Within GGA-PBEsol, chalcopyrite AGSe [I-42d, No. 122] (at 4 GPa) is found to have a calculated lowest direct bandgap of 0.388 eV. Measurements on AgGaSe2 (I-42d) at ambient pressure find a band gap of 1.77 eV (optical transmission edge).
SrCaWO5 [P1] was studied in GGA-PBEsol, where its volume per atom equals 15.9 A^3/atom.
Ti3V2Hf3 [Immm] was studied in MACE-MPA-0 (machine-learned potential), where its bulk modulus B$_0$ equals 95 GPa.
Within MACE-MPA-0 (machine-learned potential), CoMoAs$_2$ [P6$_3$/mmc, No. 194] is found to have a lowest zone-center optical phonon frequency (negative if imaginary) of 97.62 cm^-1.
Sb2S2Se [R3m] was studied in HSE06+D3(BJ), where its calculated bandgap equals 0.51 eV. Measurements on Sb2S2Se (alloy, Pnma) find a band gap of 1.42 eV (film, optical transmission).
Na$_2$Li$_2$RhO$_4$ [C2/m, No. 12] was studied in PBEsol+DMFT, where its largest local d moment surviving at long times in the paramagnet equals 0.765 Bohr magnetons and its max. instantaneous d moment equals 1.397 Bohr magnetons.
Within GGA-PBEsol, V2Rh3 [Immm] is found to have a DOS near E$_F$ (about ±0.2 eV) of 1.085 states/eV per atom.
Within SevenNet-0+D3(BJ) (machine-learned potential), C10H8ClNO2S [P-1] is found to have a Voigt–Reuss–Hill shear modulus of 4.22 GPa, a polycrystalline Young's modulus (Hill) of 11.05 GPa and a polycrystalline Poisson's ratio ν (Hill average) of 0.311.
ZnIn$_4$P$_4$Se [R3m, No. 160] was studied in SevenNet-0 (machine-learned potential) (remark: without LO-TO splitting), where its top zone-centre optical mode equals 334 cm^-1.
Ta$_4$AlW$_5$ [P4/mmm, No. 123] (+2.4% biaxial strain in the (100) plane, other dimensions held) was studied in HSE06, where its DOS near E$_F$ (about ±0.2 eV) equals 0.605 states/eV per atom, its strain energy equals 31.53 meV per atom and its average in-plane normal stress (+ tensile, − compressive) equals 11.97 GPa.
ScPt$_5$As [P4/mmm, No. 123] was studied in GGA-PBEsol, where its bulk modulus B$_0$ equals 215 GPa.
Within HISS, carbon ditelluride [Ibam, No. 72] (at 6 GPa) is found to have a calculated bandgap of 0.00 eV.
calcium disulfide [Pa-3, No. 205] was studied in r²SCAN, where its calculated bandgap equals 2.96 eV.
Within r²SCAN, ZrV$_3$Rh$_{12}$ [Im-3m, No. 229] is found to have a calculated bandgap of 0.00 eV.
ordered Mg$_{0.25}$Cd$_{0.5}$Zn$_{0.25}$Se [P1, No. 1] was studied in GGA-PBEsol, where its hole conductivity effective mass (directional harmonic mean) equals 0.299 m₀.
Within MACE-MPA-0 (machine-learned potential), Ta2Ni2Al [P4/mbm] is found to have a bulk modulus B$_0$ of 190 GPa.